Simulation summary

Calculations on trigonal niobium titanium molybdenum sulfide NbTiMoS6 [P3m1, No. 156] with r²SCAN+D3(BJ) yield an energy of formation of -1.24 eV per atom.

Calculations on tetragonal beryllium cadmium telluride Be4CdTe5 [I-4m2, No. 119] (uniaxially strained by +1.6% along [001], zero transverse strain) with HSE06 yield a calculated smallest direct gap of 2.559 eV, an energy relative to the unstrained cell of 1.843 meV/atom and a uniaxial stress, positive in tension of 1.489 GPa.

Calculations on tetragonal RuCo2Ga3 intermetallic [P4/mmm, No. 123] with HSE06 (remark: without LO-TO splitting) yield a top optical phonon of 271 cm⁻¹.

With MACE-MPA-0 (machine-learned potential), we obtain for trigonal HfSi2C3 [P3m1, No. 156] an energy of formation of -0.13 eV per atom.

With PET-OMAD-S (machine-learned potential), we obtain for tetragonal titanium indium antimonide Ti2InSb3 [P-4m2, No. 115] (remark: without LO-TO splitting) a top optical phonon of 251 cm⁻¹.

In the lab, TiS2 (P-3m1) shows a band gap of 0.3 eV (give or take 0.1, an indirect gap, at an unstated temperature, by angle-resolved photoemission, on a nearly stoichiometric sample). With PBEsol0, we obtain for cubic TiS2 [Fd-3m] a calculated band gap of 0.65 eV.

With vdW-DF2, we obtain for wurtzite ZnS [P63mc] (-1% biaxial strain in the (10-10) plane) an energy relative to the unstrained cell of 1.690 meV/atom and a mean in-plane stress, positive in tension of -1.178 GPa.

With MACE-MPA-0 (machine-learned potential), we obtain for triclinic ordered ZnS0.6Te0.2Se0.2 [P1, No. 1] a volume of 22.6 Å³ per atom.

With PBEsol, we obtain for BaSrBi10 [C2/m] (remark: without LO-TO splitting) a top optical phonon of 120 cm⁻¹.

With PBEsol, we obtain for orthorhombic WMoRu5Ir intermetallic [Amm2, No. 38] a lowest optical phonon at the zone centre (negative if imaginary) of 114.8 cm⁻¹, an electron-phonon coupling constant λ of 0.463 and an electrons' mean free path at 300 K of 5.838 nm.

With vdW-DF3-opt2, we obtain for KTlPdCl3Br [Pm] an energy of formation of -1.20 eV per atom.

Experiment gives WS2 (P63/mmc) at ambient pressure a thermal conductivity of 53 W/(m K) (bilayer), a thermal conductivity of 124 W/(m K) (in the basal plane, 295 K) and a thermal conductivity of 2.9 W/(m K) (along c, 295 K, frequency-domain thermoreflectance). Calculations on 2H-WS2 (P = 6 GPa) with rev-vdW-DF2 yield a lowest optical phonon at the zone centre (negative if imaginary) of 41.37 cm⁻¹, a mean lattice thermal conductivity at 300 K of 131.6 W/(m K), a lattice thermal conductivity across the c axis at 300 K of 190.1 W/(m K), a lattice thermal conductivity along the c axis at 300 K of 14.59 W/(m K) and a mean lattice thermal conductivity at 300 K with a single isotope of each element of 190.5 W/(m K).